[HSE06 hybrid DFT] cesium niobium nitride (CsNbN2) (space group Fd-3m): computed band gap = 2.60 eV
[HSE06 hybrid DFT] strontium hafnate (space group Pnma): computed least direct gap = 5.86 eV [experimental value: SrHfO3 (Pnma): band gap = 6.1 eV (film, spectroscopic ellipsometry)]
[r2SCAN meta-GGA] rocksalt niobium carbide (space group Fm-3m): volume = 11.3 Å³ per atom [experimental value: volume = 11.16 Å³/atom (diffraction)]
[HSE06 hybrid DFT] Ruddlesden-Popper Sr3Fe2O6: computed band gap = 3.32 eV
[r2SCAN+rVV10] lead niobium telluride (Pb15NbTe24) (space group P1): shear modulus = 13 GPa, Young's modulus = 33 GPa
[r2SCAN meta-GGA] Mn4FeGe3 (space group P-31m): largest atomic moment = 3.45 μB, magnetisation = 1.58 T, size of the spin polarisation at Fermi level = 15 %, lead of parallel spins over the best other order = 90 meV per magnetic atom [experimental value: Mn0.8Fe0.2Ge0.6 (alloy, P63/mcm): saturation moment per atom = 1.312 μB (Sucksmith balance)]
[r2SCAN+rVV10] Li4GeS4 (space group Pnma): volume = 18.4 Å³ per atom [experimental value: volume = 18.59 Å³/atom (diffraction)]
[r2SCAN meta-GGA] strontium tetraborate(111) slab (space group Pmn21): surface energy = 1.18 J/m²
[r2SCAN+rVV10] Cu2Ga2SeS3 (space group C2), (001) surface: surface energy = 0.70 J/m²
[r2SCAN, against HSE06's band edges] barium titanium oxide (Ba4Ti3O10) (space group Fmm2), zinc interstitial (remark: with a trapped carrier that spread in a larger cell): defect's donor level, below the conduction-band bottom = 0.34 eV, defect's deepest level, from the nearer band edge = 0.37 eV
[r2SCAN meta-GGA] LaCo3Ga2 (space group P6/mmm): net magnetic moment = 0.00 μB per atom
[r2SCAN+rVV10] Sc3AsTe2 (space group C2/m): volume = 23.6 Å³ per atom
[r2SCAN meta-GGA] Mg2GaSbO6 (space group R3): shear modulus = 92 GPa, Young's modulus = 234 GPa
[r2SCAN meta-GGA] bismuth niobium nitride (BiNb15N20) (space group Cm): shear modulus = 140 GPa, Young's modulus = 355 GPa
[r2SCAN meta-GGA] ruthenium niobium oxide (RuNbO4) (space group C2/m): bulk modulus = 222 GPa
[r2SCAN+rVV10] zirconium copper oxide (Zr4Cu2O) (space group Fd-3m): density = 7.37 g/cm³, energy above competing phases = -26 meV/atom, cohesive energy = 6.01 eV/atom, states at Fermi level = 0.57 per eV per atom
[r2SCAN meta-GGA] manganese nitride (Mn4N3) (space group P4/mmm), (110)-oriented surface, slab: large: adsorption energy of H by r2SCAN = -0.10 eV, adsorption energy of N by r2SCAN = -1.18 eV, adsorption energy of H less that of N by r2SCAN = 1.08 eV
[HSEsol] potassium lutetium magnesium selenide (KLuMgSe3) (space group Cmcm): net magnetic moment = 0.00 μB per atom
[r2SCAN+rVV10] yttrium indium selenide (YInSe3) (space group R3m): volume = 28.6 Å³ per atom
[r2SCAN meta-GGA] PtTa11N12 (space group R32): volume = 10.9 Å³ per atom
[PBE0] calcium magnesium palladium oxide (Ca7Mg4PdO12) (space group P3m1): computed band gap = 3.73 eV
[r2SCAN meta-GGA] Zr-Mn-Fe compound Zr2MnFe3 (space group R-3m): largest atomic moment = 2.88 μB, magnetisation = 0.91 T, size of the spin polarisation at Fermi level = 14 %, lead of parallel spins over the best other order = 88 meV per magnetic atom
[r2SCAN+rVV10] SrInF5 (space group C2/c): shear modulus = 42 GPa, Young's modulus = 110 GPa
[r2SCAN+rVV10] Zr-Pd compound Zr3Pd4 (space group R-3): formation energy = -0.71 eV per atom